Calculated properties

[PBE] α-tungsten diphosphide, (100) facet, 3.7-Å-thick slab: mean distance to the nearest neighbour = 2.440 Å, distance between the film's outermost nuclei = 1.935 Å, shortest distance between two atoms = 2.434 Å
[r2SCAN] Cu2Na [Fd-3m, #227], neutral V_Cu defect, 48-atom supercell: largest shift of a host atom = 0.120 Å
[PBE] Sn4Ni3 [C2/m, #12]: formation energy = -0.2 eV per atom [lab value: formation enthalpy = -168 kJ/mol]
[PBEsol] Rb2CdI3Cl [Immm]: mean distance from I to its nearest neighbour = 2.926 Å
[PBEsol] ordered AlAs0.5P0.5 [P-4m2, #115], neutral O_i defect, 32-atom supercell: largest shift of a host atom = 0.437 Å
[r2SCAN+rVV10] ordered WS1.5Te0.5 [P3m1, #156], As_S defect (site 3 of 3), 1 in every 12 substituted (remark: doubtful: it includes the strain energy of another functional's geometry): substitution energy = 1.8 eV
[PBE] Ti2MoAl [Fm-3m], (110) surface, 4.4 Å film: work function = 4.2 eV
[HSE06@PBE] magnesia, film, in (001) orientation,, around 8 angstroms thick, outermost magnesium swapped out for cadmium: electron affinity = 2.4 eV
[SevenNet-l3i5 (machine-learned potential)] beta-AlPt: formation energy = -1.0 eV per atom [lab value: AlPt (P213): formation enthalpy = -47.95 kcal/mol, or -1.04 eV/atom (298 K)]
[r2SCAN] hexagonal close-packed lanthanum, (0001) facet, 11.9-Å-thick slab: density of states within about 0.2 eV of the Fermi level = 1.765 states/eV per atom
[PBEsol] ZnO [F-43m], (110) surface, 8.0 Å film: calculated band gap = 1.2 eV [lab value: bulk ZnO (zinc blende, F-43m): band gap = 3.27 eV]
[PBE+D3(BJ)] W2MoS4Se2 [Cm], sheet, 1 layer: formation energy = -0.7 eV per atom